First-principles data

Formula; Space group; System; Method; Remark; Result; measured
cubic Al₂Mn₃Si₃O₁₂; Ia3̄d; -; MS2; -; lattice constant a 11.597 Å; a = 11.62 Å (spessartine)
wurtz-stannite MgCu₂SiS₄; -; on the r2SCAN structure; r2SCAN0; -; calculated least direct gap 4.06 eV; band gap = 3.2 eV (powder, UV/Vis/NIR diffuse reflectance)
orthorhombic ZnBi₂B₂O₇; Pba2; -; RPBE; -; formation energy -1.6 eV per atom; -
CaMg2; P63/mmc; -; DFT (PBE); -; formation energy -0.1 eV per atom; formation enthalpy = -40.2 kJ/mol (Laves phase, 298 K, Sn solution calorimetry)
scheelite-type NaIO₄; I4₁/a; -; revPBE+D3; -; electronic permittivity 3.14; -
zinc-blende HgSe; F-43m; -; rev-vdW-DF2; -; formation energy -0.1 eV per atom; formation enthalpy = -10.4 kcal/mol, or -0.225 eV/atom (298 K)
rock-salt RbCl; -; -; optB86b-vdW; -; "isotropic shear modulus 8.47 GPa; isotropic Young's modulus 21.9 GPa; isotropic Poisson's ratio 0.293; elastic constant C11 44.5 GPa; elastic constant C12 4.2 GPa; elastic constant C13 4.2 GPa"; shear modulus = 7.5 GPa (cubic, polycrystal, 293 K), Young's modulus = 21 GPa (cubic, polycrystal, 293 K), Poisson's ratio = 0.268 (298.15 K), C11 = 36.53 GPa (300 K), C12 = 6.1 GPa (rock salt, single crystal)
rock-salt RbH; Fm3̄m; on the r2SCAN+rVV10 structure; AFQMC; -; cohesive energy 1.85 eV per atom; cohesive energy = 82.8 kcal/mol (298 K)
orthorhombic CrAg₂O₄; -; -; BLYP; it relaxed far from the starting structure; volume 16 Å³ per atom; volume = 13.99 Å³/atom (diffraction)
jeppeite (Ti₆K₂O₁₃); C2/m; on the r2SCAN structure; DD-RSH-CAM; -; calculated least direct gap 5.92 eV; band gap = 3.5 eV (powder)
cubic PdErSb; F4̄3m; -; r2SCAN meta-GGA; -; bulk modulus 101 GPa; -
sigma-phase AlTa₂; -; -; r2SCAN-L; -; "lattice constant a 9.906 Å; lattice constant c 5.205 Å"; a = 9.828, c = 5.232 Å (Nb2Al type)
hexagonal CuS; -; -; vdW-DF-cx; -; "lattice constant a 3.763 Å; lattice constant c 16.264 Å"; a = 3.8, c = 16.43 Å
rock-salt HfN; Fm3̄m; -; r2SCAN+rVV10; -; cohesive energy 7.71 eV per atom; cohesive energy = 7.57 eV per atom (cubic, atomization energy from thermochemical data at 298 K)
orthorhombic SiP; -; -; r2SCAN0; -; "lattice constant a 3.509 Å; lattice constant b 20.457 Å; lattice constant c 14.555 Å"; a = 3.526, b = 20.563, c = 13.666 Å (single crystal, 293 K, single-crystal X-ray diffraction, on the paper's own axes)
marcasite-type RuP₂; -; -; B3LYP; -; formation energy -0.7 eV per atom; -